Calculated properties

According to DFT-r2SCAN, the (001) surface of ErCo2Si2 in I4/mmm (no spin) has a work function Φ of 2.86 eV.
According to DFT-r2SCAN, KAlTi3O8 in Cm, monoclinic has a D_calc of 3.83 g/cm^3, an E_hull (compound itself excluded from the hull) of 24 meV/atom and a cohesion energy of 6.37 eV per atom.
Experimentally, BaRh2Ge4S6 (Pbca) has a volume of 19.70 Å³/atom (293 K, diffraction). According to HSEsol, BaRh2Ge4S6 in Pbca, orthorhombic has a volume of 19.2 Å³/atom.
At the rev-vdW-DF2 level, 1T-hafnium ditelluride shows a D_calc of 8.03 g/cm^3, an E_hull (compound itself excluded from the hull) of -92 meV/atom and a DOS at EF of 0.29 per eV per atom.
At the DFT-r2SCAN level, Th2Zr3Si4 in P21/c shows a D_calc of 7.42 g/cm^3, an E_hull (compound itself excluded from the hull) of -46 meV/atom, a cohesion energy of 6.20 eV per atom and a DOS at EF of 0.66 per eV per atom.
At the DFT-r2SCAN level, Ni8Ir in I4/mmm, tetragonal shows a crystal elongation from the Wulff construction of 1.01, a flatness of the equilibrium crystal shape of 1, a percentage of total facet area from the dominant form in the equilibrium morphology of 60 %, a mean surface energy of the equilibrium morphology of 2.252 J m⁻², a formation energy at a particle size of 5 nm of 0.205 eV per atom and a Wadell sphericity of the Wulff polyhedron of 0.94.
Experimentally, LaRhO3 (Pnma) has a band gap of 1.35 eV. According to DD-RSH-CAM with spin-orbit coupling, orthorhombic lanthanum rhodate has a computed E_gap of 2.57 eV.
According to DFT-r2SCAN, RuCuAl2 in P4/mmm, tetragonal has a D_calc of 6.97 g/cm^3, a cohesion energy of 4.90 eV per atom and a DOS at EF of 0.349 per eV per atom.
In the lab, YCuTe2 (low-temperature trigonal, P-3m1) shows a band gap of 0.6 eV (ceramic). According to DFT-HSE06, YCuTe2 in I-42d, tetragonal has a computed direct band gap of 2.10 eV and a computed fundamental gap including spin–orbit effects of 1.86 eV.
At the DFT-r2SCAN level, a neutral niobium vacancy (V_Nb) in sodium triniobate in Ibam, orthorhombic (Nb-rich growth conditions) shows a defect formation enthalpy ΔHf of 13.12 eV.
According to DFT-r2SCAN, PrPd2PtB in P4mm, tetragonal (remark: 4f moments left out) has a magnetization M of 0.00 μ_B/atom.
At the DFT-PBEsol level, NiAs-type nickel bismuthide in P6_3/mmc, hexagonal shows a volume of 18.9 Å³/atom.
As measured, Cu2CdSiS4 (orthorhombic, Pmn21) has a band gap of 2.45 eV. At the DFT-HSE06 level, Cu2CdSiS4 in I-42m, tetragonal shows a computed E_gap of 2.30 eV.
According to DFT-r2SCAN, Sc2NiAl8 in P4/mmm, tetragonal has a volume of 16.4 Å³/atom.
At the DFT-r2SCAN level, the (012) surface of Ti12SnSb3 in Pmmm shows an E_surf of 1.68 J m⁻².
At the DFT-r2SCAN level, KAgTe in P4/nmm, tetragonal shows a computed E_gap of 1.29 eV.